r²SCAN+rVV10 gives La$_5$B$_2$O$_2$N$_4$ (C2/m, No. 12) a formation energy of -2.08 eV per atom.
an optimally tuned hybrid (PBE-based, with a spin-orbit correction) gives Sn$_2$OF$_2$ (C2/m, No. 12) a calculated excess of the least direct gap over the band gap, by the optimally tuned hybrid of 0.15 eV.
r2SCAN meta-GGA predicts that ScZr (Pm$\bar{3}$m, No. 221) (remark: the magnetic order is undecided) has a largest atomic moment of 0.37 μB, a magnetisation of 0.00 T, a size of the spin polarisation at Fermi level of 0.0 % and a lead of parallel spins over the best other order of -3 meV per magnetic atom.
r2SCAN meta-GGA predicts that B2 YZn has a magnetic moment of 0.00 μB per atom.
HSE06 hybrid DFT predicts that Ca3SnO (R-3m) has a volume of 23.0 Å³ per atom. Measurements on Ca3SnO (Pm-3m) find a volume of 22.59 Å³/atom (diffraction).
Slack's formula on r²SCAN+rVV10's elastic constants predicts that CsPdTlAs$_2$ (Cmcm, No. 63) has a lattice thermal conductivity at 300 K by Slack's formula of 0.3 W/(m K).
r²SCAN+rVV10 predicts that MgMn$_2$Sb$_2$ (P$\bar{3}$m1, No. 164) has a largest atomic moment of 4.17 μB, a magnetisation of 0.00 T and a lead of parallel spins over the best other order of -243.6 meV per magnetic atom.
PET-OMAD gives CaAgGe (P$\bar{6}$2m, No. 189) a rise of pressure for each kelvin at fixed volume and 300 K by a learned potential of 4.69 MPa/K.